Calculated properties

compound	space group	case	functional	remark	result	experiment
NbRh7	Fm-3m	-	AM05	-	DOS within ~0.2 eV of E_F 1.024 states/eV per atom	-
C2H12F6N6Ti	No. 12	-	SevenNet-0+D3(BJ) (machine-learned potential)	-	minimum optical phonon frequency ω_min at the Γ point (imaginary modes negative) 60.68 cm⁻¹	-
CsBrF6	R-3m	+1.5% uniaxial strain along [0001]	r2SCAN meta-GGA	-	atomic volume 18.5 A^3/atom	unstrained CsBrF6 (R-3): volume 17.48 Å³/atom (diffraction)
MnFeCo3Ni3	No. 99	-	WC	-	magnetization M 1.29 μ_B/atom	-
Co2Pd2Cu	I4mm	-	EAM (force field)	-	bulk modulus B_0 164 GPa	-
Ti2MnPt2CuAl2	No. 115	-	HSE06 hybrid DFT	-	DOS within ~0.2 eV of E_F 0.115 states/eV per atom	-
SbAl3N4	No. 8	-	HSE06 hybrid DFT	-	calculated electronic band gap 2.19 eV	-
Sc2Ir4SnGe	No. 129	-	HSE06 hybrid DFT	-	atomic volume 15.7 A^3/atom	-
Hf3WN6	Cmc21	-	DFT (PBEsol)	-	calculated electronic band gap 1.57 eV	-
SrZrN2	No. 122	1.5 GPa	r²SCAN-L	-	calculated minimum direct band gap 2.713 eV	-
UAgSb2	No. 129	-	r2SCAN meta-GGA	-	atomic volume 25.2 A^3/atom	-
HfCr4Zn3	P4/mmm	-	PET-OMat-S (machine-learned potential)	not the ground state; without LO-TO splitting	ω_max(Γ) 214 cm⁻¹	-
SrRuCuZn	No. 160	-	HSE06 hybrid DFT	-	atomic volume 21.3 A^3/atom	-
SrMg2Te3	No. 164	-	DFT (PBEsol)	-	hole conductivity effective mass (directional harmonic mean) 0.280 m0; G_H 26.11 GPa; Hill Young's modulus E_H 65.54 GPa; C11 75.84 GPa; C12 27.06 GPa	-
FeRuO4	Imm2	-	DFT (PBEsol)	-	heat of formation -1.22 eV per atom	-
Tl2PbMo2O8	No. 166	-	revTPSS	-	calculated electronic band gap 3.31 eV	-